Simulation summary

We ran PBE on Al₃NiTi₂ (#194) and found that its volume is 14.9 Å³/atom. We ran r2SCAN on pyrochlore V₂Y₂O₇ and found that its net moment is 0.18 μB/atom. When Pb₂SbF (#123) (constrained to the Ba₂SbF lattice) is calculated with PBEsol, the bulk modulus is 15 GPa. We ran PBE on Al₆C₃As₂ (#166) and found that its energy of formation is -0.05 eV/atom. When ordered Zn₂Sn₀.₅Si₀.₅O₄ (#216) is calculated with rigid-ion Morse (force field), the bulk modulus is 154 GPa. We ran TASK on HgMg₂SeTe₂ (#119) and found that its calculated band gap is 2.01 eV. When ordered CdS₀.₆Se₀.₄ (#160) (under biaxial strain of +2% in the (0001) plane) is calculated with Stillinger-Weber (force field), the lowest optical phonon at the zone centre (negative if imaginary) is 45.82 cm⁻¹. When GaLi₃ (#225) is calculated with SCAN, the calculated band gap is 0.00 eV. We ran PET-OMAD-S (machine-learned potential) on MoNbN₂ (#164) and found that its elastic constant C44 is 255.0 GPa, its Poisson's ratio (Hill average) is 0.246, its longitudinal speed of sound in a polycrystal is 8.226 km/s, its transverse speed of sound in a polycrystal is 4.771 km/s and its elastic Debye temperature is 727.0 K. We ran PBEsol on cubic GeTe (#225) and found that its shear modulus (Hill average) is 46.37 GPa, its Young's modulus (Hill average) is 109.2 GPa, its elastic constant C11 is 175.7 GPa, its elastic constant C12 is -3.14 GPa and its elastic constant C44 is 28.91 GPa. In the lab, GeTe (R3m) shows a shear modulus of 23.4 GPa (ultrasonic pulse-echo time of flight). In the lab, GeTe (rhombohedral, R3m) shows a Young's modulus of 58.5 GPa (ceramic, 300 K, derived from ultrasonic sound velocities). We ran PBE on body-centered cubic Ag (remark: doubtful: it includes the strain energy of another functional's geometry) and found that its energy relative to the hcp structure is 23.25 meV/atom. We ran SevenNet-0 (machine-learned potential) on Pt6Ge2Si (P-62m) and found that its energy of formation is -0.46 eV/atom. When CdNa₂Si (#216) is calculated with LDA, the longitudinal speed of sound in a polycrystal is 4.264 km/s, the transverse speed of sound in a polycrystal is 2.369 km/s and the elastic Debye temperature is 294.0 K. When ordered Sn₀.₅Ge₀.₅Se₀.₅S₁.₅ (#1) ([001] axis strained uniaxially by -0.5%) is calculated with PBEsol, the volume is 26.2 Å³/atom. We ran PBE+D3(BJ) on Al₂MgO₄ (#160) (remark: doubtful: it includes the strain energy of another functional's geometry) and found that its energy of formation is -2.97 eV/atom. Experimentally, Al2MgO4 (spinel, Fd-3m) has a formation enthalpy of -2288 kJ/mol (298 K). When Li4RuCo3O8 (R-3m) is calculated with CHGNet 0.3.0 (machine-learned potential) (remark: without LO-TO splitting), the top optical phonon is 568 cm-1.